Computed values

At the rev-vdW-DF2 level, a neutral Se vacancy (site 2 of 5) in Sb2SnSe5 (space group P1) (32-atom cell) shows a theoretical widest gap near the Fermi level of 1.223 eV and a theoretical gap between filled and empty levels of 1.223 eV.
According to mBJ, neutral interstitial zinc (Zn_i) in Mg1 S5 Se1 Zn5 (space group No. 160) (supercell size: 36 atoms) has a theoretical widest gap near the Fermi level of 1.671 eV and a theoretical gap between filled and empty levels of 1.671 eV.
According to HSE06, a vanadium-for-silicon substitution in orthorhombic beryllium silicon nitride (substituted fraction x = 1/8) has a theoretical widest gap near the Fermi level of 2.831 eV, a theoretical gap between filled and empty levels of 2.831 eV, a net spin moment of the cell of 1 μB and a largest spin moment on one atom of 0.817 μB.
At the HSE06+D3 level, Cd1 Mg3 O6 Sn2 (space group No. 6) shows a theoretical widest gap near the Fermi level of 2.090 eV and a theoretical gap between filled and empty levels of 2.090 eV.
At the RS-DDH level, a tin-for-germanium substitution (Sn_Ge) in Br5 Cl1 Cs2 Ge1 (space group No. 107) (substituted fraction x = 1/4) (remark: doubtful) shows a theoretical widest gap near the Fermi level of 3.109 eV.
At the HSE06 level, Si substituting for In (site 1 of 2) in InAlN2 (space group Pmm2) (1 in 12) shows a theoretical widest gap near the Fermi level of 1.997 eV and a theoretical gap between filled and empty levels of 0.000 eV. In experiments on Al0.5In0.5N (alloy, wurtzite, P63mc), the optical gap is 2.56 eV (film, sputtered on sapphire, degenerate n-type 10^20-10^21 cm-3, Burstein-Moss shifted).
At the HSE06 level, a lanthanum-for-barium substitution (La_Ba) in barium yttrium oxide (space group No. 63) (substituted fraction x = 1/4) shows a theoretical widest gap near the Fermi level of 4.001 eV and a theoretical gap between filled and empty levels of 0.000 eV.
According to LC-ωPBE, Pb2 S1 Se3 Sn2 (space group No. 99) has a theoretical widest gap near the Fermi level of 3.855 eV and a theoretical gap between filled and empty levels of 3.855 eV.
At the HSE06 level, Al1 Ga1 In4 N6 (space group No. 146) shows a theoretical widest gap near the Fermi level of 1.498 eV and a theoretical gap between filled and empty levels of 1.498 eV.
According to r2SCAN, a silicon-for-nitrogen substitution (Si_N) in calcium magnesium nitride (space group No. 164) (substituted fraction x = 1/12) has a theoretical widest gap near the Fermi level of 1.357 eV and a theoretical gap between filled and empty levels of 0.000 eV. Experiment gives undoped CaMg2N2 (P-3m1) a band gap of 3.25 eV (powder, optical reflectance).
At the HSE06 level, a rubidium-for-cesium substitution (Rb_Cs) (site 2 of 2) in Cs2 Ge1 Se4 (space group No. 12) (substituted fraction x = 1/12) shows a theoretical widest gap near the Fermi level of 2.672 eV and a theoretical gap between filled and empty levels of 2.672 eV.
According to r2SCAN, Mg substituting for Ti in BaTiO3 (space group Amm2) (1 in 8) (remark: doubtful: the moment doesn't fit the electron count, so bands are partly filled on this k-mesh) has a theoretical widest gap near the Fermi level of 2.697 eV and a theoretical gap between filled and empty levels of 0.000 eV. In the lab, undoped BaTiO3 (tetragonal, P4mm) shows a band gap of 3.3 eV.
According to HSE06, Ir1 Rb1 Te2 (space group No. 166) has a theoretical widest gap near the Fermi level of 1.569 eV and a theoretical gap between filled and empty levels of 1.569 eV.
At the BLYP level, neutral interstitial barium (Ba_i) in Ba1 Ir1 O6 Pt1 (space group No. 149) (supercell size: 27 atoms) (remark: doubtful: the moment doesn't fit the electron count, so bands are partly filled on this k-mesh) shows a theoretical widest gap near the Fermi level of 1.037 eV and a theoretical gap between filled and empty levels of 0.000 eV.
At the GW (G0W0 from PBE) level, an arsenic-for-phosphorus substitution (As_P) (next to 4 N) in N6 O1 P4 (space group No. 58) (substituted fraction x = 1/16) shows a theoretical widest gap near the Fermi level of 6.296 eV and a theoretical gap between filled and empty levels of 6.296 eV.
At the PBEsol+D3(BJ) level, In substituting for Si in chalcopyrite ZnSiP2 (space group I-42d) (1 in 8) shows a theoretical widest gap near the Fermi level of 1.192 eV and a theoretical gap between filled and empty levels of 0.000 eV. In the lab, undoped ZnSiP2 (chalcopyrite, I-42d) shows a band gap of 2.07 eV.
According to LDA, Bi substituting for V in HfV2O7 (space group Pa-3) (1 in 8) has a theoretical widest gap near the Fermi level of 1.753 eV and a theoretical gap between filled and empty levels of 1.753 eV.
At the r²SCANh level, a cadmium-for-germanium substitution (Cd_Ge) in alpha-cristobalite germania (12.5% Cd substitution) shows a theoretical widest gap near the Fermi level of 3.006 eV, a theoretical gap between filled and empty levels of 1.041 eV, a net spin moment of the cell of 2 μB and a largest spin moment on one atom of 0.465 μB. Experiment gives undoped GeO2 (rutile, P42/mnm) an optical gap of 5.35 eV (direct-allowed transition).
According to PBEsol, bismuth(III) oxide (space group No. 60) has a theoretical widest gap near the Fermi level of 1.999 eV and a theoretical gap between filled and empty levels of 1.999 eV. Measurements on Bi2O3 (phase not stated) find a band gap of 2.8 eV (n-type electrode).
At the LDA level, lanthanum niobate (space group No. 88) shows a theoretical widest gap near the Fermi level of 4.222 eV and a theoretical gap between filled and empty levels of 4.222 eV. In experiments on LaNbO4 (monoclinic fergusonite, C2/c), the band gap is 4.35 eV (powder, UV-vis diffuse reflectance).
At the DD-r²SCANH level, a neutral missing oxygen atom (v_O) in Cl5 Fr2 Mo1 O1 (space group No. 107) (supercell size: 36 atoms) shows a theoretical widest gap near the Fermi level of 4.028 eV, a theoretical gap between filled and empty levels of 4.028 eV, a net spin moment of the cell of 6 μB and a largest spin moment on one atom of 2.231 μB.
According to HSE06, Ag2ZnSnS4 (space group I-42m) has a theoretical widest gap near the Fermi level of 1.389 eV and a theoretical gap between filled and empty levels of 1.389 eV.
At the HSE06 level, a scandium-for-titanium substitution (Sc_Ti) in orthorhombic calcium titanate (space group No. 62) (substituted fraction x = 1/8) shows a theoretical widest gap near the Fermi level of 3.771 eV, a theoretical gap between filled and empty levels of 0.000 eV, a net spin moment of the cell of 0.996 μB and a largest spin moment on one atom of 0.077 μB. As measured, undoped CaTiO3 (Pnma) has a band gap of 3.6 eV (approximate).
At the HSE12s level, a sheet of SiAsS shows a theoretical widest gap near the Fermi level of 2.484 eV and a theoretical gap between filled and empty levels of 2.484 eV.
According to vdW-DF2, a neutral missing fluorine atom (v_F) (next to 1 Cr and 1 Mn) in Cr2 F8 Mn1 Zn1 (space group No. 12) (supercell size: 24 atoms) (remark: not the ground state) has a theoretical widest gap near the Fermi level of 0.529 eV and a theoretical gap between filled and empty levels of 0.529 eV.
At the r²SCAN+rVV10 level, a nickel-for-chromium substitution (Ni_Cr) (site 1 of 2) in Ca1 Cr2 Hf1 O6 (space group No. 146) (substituted fraction x = 1/8) shows a theoretical widest gap near the Fermi level of 2.187 eV and a theoretical gap between filled and empty levels of 0.000 eV.
At the LDA level, a silver-for-calcium substitution (Ag_Ca) in K2NiF4-type dicalcium silicate (substituted fraction x = 1/10) shows a theoretical widest gap near the Fermi level of 3.920 eV and a theoretical gap between filled and empty levels of 0.000 eV.
According to HSE06, neutral antisite copper on the sodium sublattice (Cu_Na) in Cu1 Na1 P1 Rb1 (space group No. 11) (supercell size: 32 atoms) has a theoretical widest gap near the Fermi level of 1.424 eV and a theoretical gap between filled and empty levels of 1.424 eV.
According to HSEsol, an iron-for-germanium substitution (Fe_Ge) in LiNbO3-type zinc metagermanate (space group No. 161) (substituted fraction x = 1/8) has a theoretical widest gap near the Fermi level of 2.604 eV, a theoretical gap between filled and empty levels of 0.000 eV, a net spin moment of the cell of 4 μB and a largest spin moment on one atom of 3.719 μB.
At the HSE06 level, a phosphorus-for-sulfur substitution (P_S) in Au3 Cs1 S2 (space group No. 164) (substituted fraction x = 1/12) shows a theoretical widest gap near the Fermi level of 1.422 eV, a theoretical gap between filled and empty levels of 1.418 eV, a net spin moment of the cell of 1 μB and a largest spin moment on one atom of 0.334 μB.
At the PBEsol level, a manganese-for-titanium substitution (Mn_Ti) in Ruddlesden–Popper Sr3Ti2O7 (space group No. 139) (substituted fraction x = 1/8) shows a theoretical widest gap near the Fermi level of 1.404 eV and a theoretical gap between filled and empty levels of 1.404 eV. In experiments on undoped Sr3Ti2O7 (I4/mmm), the band gap is 3.44 eV (powder, 295 K, diffuse reflectance).
At the evGW@r²SCAN level, neutral antisite aluminum on the indium sublattice (Al_In) (site 1 of 2) in Al3 Ga1 In2 P6 (space group No. 5) (supercell size: 36 atoms) shows a theoretical widest gap near the Fermi level of 2.231 eV and a theoretical gap between filled and empty levels of 2.231 eV.